Ti₂Mo₃WC₃ (space group P3m1) was studied in DFT-HSE06, where its calculated band gap equals 0.00 eV.

LaIrAl6 (space group P4/mmm) was studied in DFT-HSE06 (remark: doubtful: it includes the strain energy of another functional's geometry), where its formation energy equals -0.66 eV/atom.

Within DFT-r2SCAN, stranskiite (CuZn₂As₂O₈) is found to have a largest spin moment on one atom of 0.696 μB.

CaSnS₂ (space group P4/mmm) was studied in DFT-PBEsol (remark: without LO-TO splitting), where its highest zone-center phonon equals 229 cm-1.

Within DFT-PBEsol, MgAl₂GeN₄ (space group I-42m) (-1.5% isotropic strain within the (100) plane) is found to have a volume of 10.9 Å³/atom.

Within DFT-r2SCAN, ScGaN2 (space group R-3m) (at 5 GPa) is found to have a lattice constant a of 3.097 Å, a lattice constant c of 14.76 Å, a density of 5.799 g/cm³, a mean distance to the nearest neighbour of 2.155 Å, a shortest distance from Sc to its first shell of neighbours of 2.202 Å and a longest distance from Sc to its first shell of neighbours of 2.202 Å.

Within DFT-PBEsol, Mg₄HfSnO₈ (space group F-43m) is found to have a volume of 11.3 Å³/atom.

Hf₃TiZr₄N₂ (space group Fmmm) was studied in DFT-PBEsol, where its volume equals 17.5 Å³/atom.

Mo3RhPt2 (space group P4/mmm) (on the lattice of Ta3RhPt2) was studied in TM, where its calculated band gap equals 0.00 eV.

Ti₃RhNi₂ (space group P4/mmm) was studied in RPA@r²SCAN, where its formation energy equals -0.47 eV/atom.

Y₂Ge₂O₇ (space group C2/m) was studied in PBEsol+SOC (remark: without LO-TO splitting), where its highest zone-center phonon equals 934 cm-1.

Within DFT-PBEsol, HfZrTa₂Si₂ (space group Fmm2) is found to have a formation energy of -0.71 eV/atom.

Within DFT-PBEsol, Sc₄RuIr₃ (space group I4/mmm) (remark: without LO-TO splitting) is found to have a highest zone-center phonon of 351 cm-1.

Within MS-PBEl, Zr₄GaC₂P (space group P-6m2) is found to have a volume of 16.4 Å³/atom.

Within HISS, Sc₂RhNi (space group P4/mmm) (remark: without LO-TO splitting) is found to have a highest zone-center phonon of 329 cm-1.

Within HSEsol, cubic double perovskite Sr₂AlTaO₆ is found to have a calculated smallest direct gap of 5.080 eV.

CaPbHf2O6 (space group Imm2) (+1% biaxial strain in the (100) plane) was studied in DFT-HSE06, where its calculated band gap equals 4.43 eV.

TlSbF₄ (space group C2) (-1% isotropic strain within the (001) plane) was studied in DFT-HSE06, where its lattice constant a equals 7.788 Å, its lattice constant b equals 5.194 Å, its lattice constant c equals 6.632 Å, its density equals 5.162 g/cm³, its mean distance to the nearest neighbour equals 2.113 Å and its shortest distance from F to its first shell of neighbours equals 1.944 Å.

Within DFT-r2SCAN, YTiAg₄ (space group Cmmm) (keeping the YScAg₄ lattice) is found to have a magnetic moment of 0.21 μB/atom.

Within DFT-HSE06, Zr₅Cd (space group P4/mmm) is found to have a calculated band gap of 0.00 eV.

MgZnTe₂ (space group I-42d) was studied in DFT-HSE06, where its volume equals 31.3 Å³/atom.

TaMoCo6 (space group P-6m2) (on the lattice of TaMoRh6) was studied in DFT-HSE06, where its density of states within about 0.2 eV of the Fermi level equals 0.369 states/eV per atom, its spin polarisation near the Fermi level equals -17.17 % and its largest spin moment on one atom equals 2.224 μB.

Ti₄ZnInN₂ (space group P-6m2) was studied in SOGGA, where its volume equals 13.3 Å³/atom.

Within GLLB-SC, ZnSiN₂ (space group I-42d) is found to have a hole mass (harmonic mean over directions) of 1.370 m_e.

Within DFT-r2SCAN, ZnN₆ (space group C2) (uniaxial strain ε = +1% along [100]) is found to have an energy relative to the unstrained cell of 0.073 meV/atom and a uniaxial stress, positive in tension of 0.173 GPa.

Within DFT-HSE06, In₃AlP₄ (space group R3m) is found to have a volume of 24.3 Å³/atom.

ScPtPd₂ (space group P4/mmm) was studied in HSEsol+SOC, where its calculated band gap equals 0.00 eV.

WRuCoNi (space group Pmmm) (+3% biaxial strain parallel to (001), zero out-of-plane strain) was studied in DFT-PBEsol (remark: without LO-TO splitting), where its highest zone-center phonon equals 239 cm-1.

InN (space group F-43m) (at 2.5 GPa) was studied in GFN1-xTB (tight binding) (remark: without LO-TO splitting), where its highest zone-center phonon equals 440 cm-1. In the lab, InN (F-43m) shows a highest zone-centre phonon of 457 cm⁻¹ (film, Raman scattering).

NbHgI₄ (space group C2/m) was studied in r²SCAN+D3(BJ), where its calculated band gap equals 0.00 eV.

TiMoS₃Se (space group P3m1) (uniaxial strain ε = +2.25% along [11-20]) was studied in HSE06+D3(BJ), where its density of states within about 0.2 eV of the Fermi level equals 0.169 states/eV per atom, its energy relative to the unstrained cell equals 4.974 meV/atom and its uniaxial stress, positive in tension equals 3.901 GPa.

Within DFT-r2SCAN, MgCd₃Zr₄Zn₄ (space group I4mm) is found to have a volume of 19.4 Å³/atom.